DFT results

| Compound | Symmetry | Method | Volume per atom [Å^3/atom] | experimental value |
|---|---|---|---|---|
| CCaO3 | P-1, triclinic | DFT-r2SCAN | 12.0 | volume = 12.03 Å³/atom (295 K, diffraction) |
| C5TaTi4 | I4/m, tetragonal | DFT-r2SCAN | 10.3 | - |
| Mg2P2Sr | P-3m1, trigonal | DFT-r2SCAN | 23.2 | - |
| BaLaGaO4 | P212121 | DFT-r2SCAN | 15.4 | volume = 15.42 Å³/atom (diffraction) |
| W3MoSe8 | P-6m2 | r2SCAN+rVV10 | 20.7 | - |
| B6Ge2O16Sr3 | P-1, triclinic | DFT-r2SCAN | 10.9 | volume = 10.87 Å³/atom (293 K, diffraction) |
| Mo3Se2Te4 | P-6m2, hexagonal | r2SCAN+rVV10 | 24.7 | - |
| Eu2O4V | I4/mmm, tetragonal | DFT-r2SCAN | 12.8 | volume = 13.06 Å³/atom (diffraction) |
| Ag2F6Zr | P42/mnm, tetragonal | DFT-r2SCAN | 16.8 | - |
| layered LiRhO2 | R-3m | DFT-r2SCAN | 9.4 | - |
| Sr(AsF6)F | P-1 | DFT-r2SCAN | 13.8 | - |
| AlGeTe3 | P-31m | r2SCAN+rVV10 | 29.9 | - |